rocksalt calcium monosulfide (space group Fm-3m) by HSE => theoretical E_g (direct) 4.32 eV; vs observed: smallest direct gap 5.34 eV (NaCl structure, 2 K, at X)
orthorhombic lithium perchlorate (LiClO4) (space group Pnma) by r²SCAN+rVV10 => theoretical E_g (direct) 7.08 eV
CdSc2S4 (space group Fd-3m) by HSE => theoretical E_g (direct) 1.97 eV; vs observed: band gap 2.3 eV (spinel)
layered perovskite strontium pyroniobate (space group Cmc21) by HSEsol => theoretical E_g (direct) 4.27 eV; vs observed: band gap 3.9 eV (layered perovskite)
spinel zinc gallium oxide by PBE+D3 => theoretical E_g (direct) 2.64 eV
Nb3Se5Cl7 (space group P21/m), on the r2SCAN+rVV10 structure by G₀W₀@HSE06 => theoretical E_g (direct) 2.58 eV; vs observed: band gap 1.49 eV (monoclinic, 300 K)
tetragonal Na3WO4Cl (space group P4/nmm) by r²SCANh => theoretical E_g (direct) 6.18 eV
Sr-åkermanite (Sr2MgSi2O7) (space group P-421m), on the r2SCAN structure by an optimally tuned hybrid with spin-orbit coupling => theoretical E_g (direct) 8.47 eV
Na3Sn2ClF6 (space group R-3c) by HSE => theoretical E_g (direct) 4.59 eV
CuAs2O4 (space group P42/mbc) by HSEsol => theoretical E_g (direct) 3.70 eV
RbPb2Cl5 (space group P21/c), on the r2SCAN+rVV10 structure by GLLB-SC => theoretical E_g (direct) 6.05 eV; vs observed: band gap 4.83 eV (monoclinic)
ZnAs (space group Pbca) by HSE => theoretical E_g (direct) 1.37 eV
copper(II) aluminate spinel by HSEsol => theoretical E_g (direct) 2.71 eV
trigonal CsTa3O6(SeO3)2 (space group P-3m1) by r²SCAN => theoretical E_g (direct) 3.16 eV
PbFCl-type lanthanum oxide chloride by PBE0 => theoretical E_g (direct) 6.50 eV
cubic mercury(II) telluride (HgTe) (space group F-43m) by r²SCAN0 => theoretical E_g (direct) 0.64 eV; vs observed: band gap 0.0 eV (zincblende, 298 K, zero-gap, direct)
orthorhombic AgTe (space group Pnma), at the r2SCAN+rVV10 geometry by CAM-B3LYP => theoretical E_g (direct) 3.07 eV; vs observed: band gap 0.73 eV (orthorhombic)
hexagonal perovskite Ba5Ta4O15, with r2SCAN cell and atomic positions by B3LYP => theoretical E_g (direct) 4.92 eV
rhombohedral sodium indate (NaInO2) (space group R-3m), with r2SCAN cell and atomic positions by an optimally tuned hybrid with spin-orbit coupling => theoretical E_g (direct) 4.44 eV; vs observed: band gap 3.9 eV (rhombohedral delafossite, powder, diffuse reflectance spectroscopy)
monoclinic Pb5S2I6 (space group C2/m), at the r2SCAN+rVV10 geometry by HSE => theoretical E_g (direct) 2.45 eV; vs observed: optical gap 2.0 eV (single crystal, 298 K, approximate value, reflectance)
monoclinic Ba2GaSe4 (space group P21/c), at the r2SCAN+rVV10 geometry by PBE0 => theoretical E_g (direct) 2.61 eV; vs observed: band gap 1.63 eV (UV/vis/NIR diffuse reflectance)
sillenite-type bismuth silicon oxide, with r2SCAN cell and atomic positions by QSGW with the vertex => theoretical E_g (direct) 4.79 eV
monoclinic K2CuIn3Se6 (space group C2/c), at the r2SCAN+rVV10 geometry by mBJ => theoretical E_g (direct) 1.46 eV
argyrodite (Ag8GeS6), with r2SCAN cell and atomic positions by TASK => theoretical E_g (direct) 1.54 eV; vs observed: band gap 1.39 eV (single crystal, photocurrent quantum yield spectra)
alpha-bismuth trioxide by vdW-DF3-opt2 => theoretical E_g (direct) 2.42 eV; vs observed: Bi2O3 (β, tetragonal, P-421c): band gap 2.58 eV
inyoite (CaB3O3(OH)5·4H2O) by B3LYP => theoretical E_g (direct) 6.92 eV
β-strontium carbodiimide (space group R-3m), with r2SCAN cell and atomic positions by HLE17 => theoretical E_g (direct) 5.15 eV
fluorite-type strontium dichloride by revTPSS => theoretical E_g (direct) 5.81 eV; vs observed: band gap 7.5 eV (Cl K and L2)
CuCrO2 (space group R-3m) by HSE => theoretical E_g (direct) 3.53 eV; vs observed: smallest direct gap 3.24 eV (powder, 295 K, diffuse reflectance)
chalcopyrite copper aluminium disulphide (space group I-42d) by vdW-DF-cx => theoretical E_g (direct) 1.80 eV; vs observed: band gap 3.5 eV (chalcopyrite, 298 K)
orthorhombic BaBr2 (space group Pnma), on the r2SCAN+rVV10 structure by G₀W₀@r²SCAN, plus r²SCAN's shift by spin-orbit coupling => theoretical E_g (direct) 6.61 eV
cubic dithulium trisulfide (Tm2S3) (space group Ia-3), with r2SCAN cell and atomic positions by CAM-B3LYP (remark: 4f levels left out) => theoretical E_g (direct) 6.01 eV